Computed values

## PtIr<sub>2</sub>NiSi<sub>4</sub> (Pm)
PBE results
volume per atom: 14.3 Å3/atom

## VCoSi (F-43m)
r2SCAN results
volume per atom: 13.0 Å3/atom
observed: VCoSi (Pnma): volume = 12.23 Å³/atom (293 K, diffraction)

## Nb (Im-3m)
PBE+SOC results
DOS within ~0.2 eV of E<sub>F</sub>: 1.472 states/eV per atom
average band velocity magnitude at E<sub>F</sub>: 5.717 10⁵ m/s

## Sn<sub>3</sub>As<sub>4</sub> (P-43m)
GW (G₀W₀@PBE) results
calculated minimum direct energy gap: 0.826 eV

## cubic perovskite calcium hafnate (Pm-3m), at 4 gigapascals
rVV10 results
electron effective mass m*: 0.48 m_0

## MnCrF<sub>4</sub> (Cmmm)
MACE-MPA-0 (machine-learned potential) results
volume per atom: 13.5 Å3/atom

## InLiO (P4/mmm), at 10 gigapascals
PET-MAD-S 1.6 (machine-learned potential) results
remark: without LO-TO splitting
ω<sub>max</sub>(Γ): 417 cm⁻¹

## ZnSe (zinc(II) selenide) (P6<sub>2</sub>22)
WC results
calculated band gap E<sub>g</sub>: 0.60 eV
observed: ZnSe (F-43m): band gap = 2.8 eV (bulk)

## scheelite-type silver pertechnetate (I4<sub>1</sub>/a), +2% uniaxial deformation along [001]
PBEsol results
hole eff. mass (directional harmonic avg.): 2.131 m_0

## LaFe<sub>5</sub> (P6/mmm)
PBEsol results
formation enthalpy: 0.09 eV per atom

## CuNi<sub>2</sub>P<sub>2</sub>O<sub>8</sub> (P2<sub>1</sub>/c)
r2SCAN results
total magnetic moment per atom: 0.23 μ_B/atom

## Pt<sub>3</sub>PdGeSi<sub>3</sub> (Pm)
r2SCAN results
volume per atom: 15.4 Å3/atom

## Ba<sub>2</sub>Hf<sub>2</sub>Se<sub>3</sub>Te<sub>3</sub> (P-6m2), at 3 gigapascals
PBE results
relative change in volume ΔV/V<sub>0</sub>: -7.581 %

## Sn<sub>3</sub>C<sub>3</sub>Si<sub>2</sub> (P3m1)
r2SCAN+rVV10+SOC results
DOS within ~0.2 eV of E<sub>F</sub>: 0.253 states/eV per atom

## Pb<sub>2</sub>AsTaO<sub>6</sub> (Amm2), +2% uniaxial deformation along [001]
PBEsol results
maximum first-shell bond length around arsenic: 1.793 Å
average lateral strain: -0.219 %

## SnSi<sub>2</sub>Ge<sub>3</sub> (P3m1)
PET-OMat-S (machine-learned potential) results
bulk modulus: 59 GPa

## HfWSi (Ima2)
PET-OMAD-S (machine-learned potential) results
G<sub>H</sub>: 92.85 GPa
aggregate Young's modulus Y (VRH): 239.1 GPa
ν (Hill average): 0.288
longitudinal sound speed in the polycrystalline material: 4.805 km/s
shear sound speed (polycrystalline): 2.623 km/s
Debye temperature from elastic constants: 345.6 K

## NbBSi<sub>2</sub> (R3m)
PET-OMat-S (machine-learned potential) results
remark: doubtful: it relaxed to a cell whose proportions differ from the given one's by over 8%
bulk modulus: 140 GPa

## VCrSi<sub>2</sub> (P2<sub>1</sub>)
PET-OMat-S (machine-learned potential) results
lowest zone-centre optic mode frequency (negative when imaginary): 163.3 cm⁻¹

## GeBi<sub>2</sub>Te<sub>4</sub>, isolated sheet
HSE06 results
remark: doubtful
E<sub>vac</sub> − E<sub>CBM</sub>: 4.07 eV

## SrSnCO (P3m1)
MACE-MPA-0 (machine-learned potential) results
lowest zone-centre optic mode frequency (negative when imaginary): 75.34 cm⁻¹

## AlPO<sub>4</sub> (aluminium phosphate) (I-4)
GLLB-SC results
hole eff. mass (directional harmonic avg.): 3.626 m_0

## InLiMoO4 (Cm)
PBEsol results
hole eff. mass (directional harmonic avg.): 1.108 m_0

## defect chalcopyrite zinc gallium selenide, +2% biaxial strain parallel to (001)
PBEsol results
electron effective mass m*: 0.13 m_0